{"compound": "WSn2", "space_group": "I4/mcm", "method": "HSE06 hybrid DFT", "remark": "without LO-TO splitting", "ω_max(Γ) [1/cm]": 200}
{"compound": "GaZn2PtBa", "space_group": "I4mm", "method": "PET-OMat-S (machine-learned potential)", "remark": "without LO-TO splitting", "ω_max(Γ) [1/cm]": 154}
{"compound": "Al4In2AsP3Sb2", "space_group": "C2", "method": "r2SCAN meta-GGA", "remark": "without LO-TO splitting", "ω_max(Γ) [1/cm]": 393}
{"compound": "NiYB2", "space_group": "Amm2", "system": "+0.75% uniaxial strain along [100]", "method": "DFT (PBEsol)", "remark": "without LO-TO splitting", "ω_max(Γ) [1/cm]": 1009}
{"compound": "W3Te5O", "space_group": "Cm", "method": "r²SCAN+rVV10", "remark": "without LO-TO splitting", "ω_max(Γ) [1/cm]": 502}
{"compound": "gamma-Si3N4", "system": "+3% biaxial strain in the (111) plane", "method": "AM05", "remark": "without LO-TO splitting", "ω_max(Γ) [1/cm]": 896, "experiment": "unstrained Si3N4 (P63/m): highest zone-centre phonon = 1047 cm⁻¹ (Raman)"}
{"compound": "Cu4MgP2", "space_group": "P4_2/mnm", "system": "-1.6% biaxial strain in the (001) plane", "method": "r2SCAN meta-GGA", "remark": "without LO-TO splitting", "ω_max(Γ) [1/cm]": 377}
{"compound": "Al2CaS4", "space_group": "R-3m", "system": "+1.5% shear strain between [1-100] and [0001]", "method": "r²SCAN+D3(BJ)", "remark": "without LO-TO splitting", "ω_max(Γ) [1/cm]": 599}
{"compound": "Ag3Ge", "space_group": "Pm-3m", "method": "PET-OMAD-S (machine-learned potential)", "remark": "without LO-TO splitting", "ω_max(Γ) [1/cm]": 159}
{"compound": "SiN2", "space_group": "Pa-3", "system": "+2.4% biaxial strain in the (001) plane", "method": "DFT-LDA", "remark": "without LO-TO splitting", "ω_max(Γ) [1/cm]": 1011}
{"compound": "InRh2Li", "space_group": "Fm-3m", "method": "PBEsol+D3(BJ)-ATM", "remark": "without LO-TO splitting", "ω_max(Γ) [1/cm]": 405}
{"compound": "epsilon-InSe", "space_group": "P-6m2", "system": "-1% uniaxial strain along [0001]", "method": "r²SCAN+D3(BJ)", "remark": "without LO-TO splitting", "ω_max(Γ) [1/cm]": 229, "experiment": "unstrained InSe (P-6m2): highest zone-centre phonon = 226 cm⁻¹ (Raman scattering)"}